First-principles data

At the SevenNet-l3i5 (machine-learned potential) level, Ta4Ag (space group I4/mmm, #139) (remark: doubtful: it relaxed to a cell whose proportions differ from the given one's by over 8%) shows a V/N of 18 Å^3/atom. At the PBE level, ordered Ta1.5Nb0.5O5 (space group Pm, #6) (remark: doubtful: it includes the strain energy of another functional's geometry) shows a ΔEf of -2.8 eV per atom. According to HSE06@PBE, a two-dimensional (2D) nanosheet of ordered In0.5Ga0.5Te has a calculated minimum direct energy gap of 2.066 eV. At the MACE-MPA-0 (machine-learned potential) level, ordered PbHf0.5Zr0.5O3 (space group P4/mmm, #123) (remark: without LO-TO splitting) shows a highest phonon wavenumber at q = 0 (without LO–TO splitting) of 740 cm^-1. At the r2SCAN level, LaSnAlTiO6 (space group F-43m, #216) shows a V/N of 11 Å^3/atom. According to PBEsol, Al4PAs2Sb (space group Pm) (+1.6% uniaxial strain along [001]) has a first-shell As bond distance (max.) of 2.507 angstrom and a ⟨ε⊥⟩ of -0.432 %. At the GFN1-xTB (tight binding) level, anatase titanium dioxide (space group I4_1/amd, #141) (under uniaxial strain of +2% in the [110] direction, other dimensions fixed) (remark: without LO-TO splitting) shows a highest phonon wavenumber at q = 0 (without LO–TO splitting) of 520 cm^-1. As measured, unstrained TiO2 (anatase, I41/amd) has a highest zone-centre phonon of 639 cm⁻¹ (powder, Raman). At the PBE level, LaLuO2S (space group P3m1, #156) (+0.75% biaxial strain parallel to (0001)) shows a V/N of 22 Å^3/atom. According to PBE, ordered Mg0.25Hg0.5Zn0.25Se (space group C2, #5) has an average electron effective mass of 0.05 m₀. At the optB88-vdW level, CaPbTe2 (space group P4/mmm, #123) (+0.8% biaxial strain parallel to (001)) shows an average electron effective mass of 0.14 m₀. At the GFN1-xTB (tight binding) level, ordered W0.5Mo0.5S2 (space group P-6m2, #187) (+1% biaxial strain parallel to (0001)) (remark: doubtful: it relaxed to a cell whose proportions differ from the given one's by over 8%) shows a ΔE vs. the undeformed cell of 2.273 meV atom⁻¹ and an average in-plane stress (tensile positive) of 2.070 GPa. At the r2SCAN level, anatase hafnium oxide (-0.5% biaxial strain parallel to (001)) shows an average electron effective mass of 0.62 m₀. According to r2SCAN, Cs2CdSnBr2Cl4 (space group I4/mmm, #139) has a hole eff. mass (directional harmonic avg.) of 0.526 m₀. At the SevenNet-0 (machine-learned potential) level, a two-dimensional (2D) nanosheet of CaMg2Br6 shows a ΔEf of -1.8 eV per atom. According to MACE-MPA-0 (machine-learned potential), Ni2CoPtAl4 (space group P4/mmm, #123) has a stiffness matrix element C44 of 102.4 GPa, a Hill-averaged Poisson ratio of 0.337, a longitudinal sound speed in the polycrystalline material of 5.875 km s⁻¹, an aggregate shear-wave velocity VS of 2.912 km s⁻¹ and a θD^el of 418.7 K. According to PBEsol, Pt3Fe (space group Pm-3m, #221) (lattice parameters set to Co3Fe values) has a magnetic moment per atom of 0.8 μ_B/atom. When unstrained Pt3Fe (disordered fcc, Fm-3m) is measured, the saturation moment per atom is 1 μB (disordered by cold working, low temperature). At the PBEsol level, ordered Mg0.5Zn0.5Se (space group P-4m2, #115) shows a ΔEf of -0.9 eV per atom. At the PBEsol level, NiO (space group R-3m) (+3% biaxial strain in the (0001) plane) shows a V/N of 9 Å^3/atom. In the lab, unstrained NiO (Fm-3m) shows a volume of 9.11 Å³/atom (diffraction). According to revTPSS, ordered Ba0.5Sr0.5HfO3 (space group R3m, #160) (remark: doubtful) has a calculated minimum direct energy gap of 3.735 eV. According to GLLB-SC, GeSi2C3 (space group P6_3mc, #186) has a hole eff. mass (directional harmonic avg.) of 0.654 m₀. At the AM05 level, Zr2W3N5 (space group I4/mmm, #139) (remark: doubtful: it includes the strain energy of another functional's geometry) shows a ΔEf of -0.8 eV per atom. According to PET-OMat-S (machine-learned potential), TiWN2 (space group P4/mmm, #123) has a V/N of 10 Å^3/atom. At the PET-OMAD-S (machine-learned potential) level, RbSnBr2I (space group P4/mmm, #123) shows a bulk elastic modulus of 18 GPa. At the optB88-vdW level, WMo2N3 (space group C2/m, #12) (C2/m site ordering, fraction of unlike pairs = 50%) shows a calculated band-gap energy of 0.0 eV.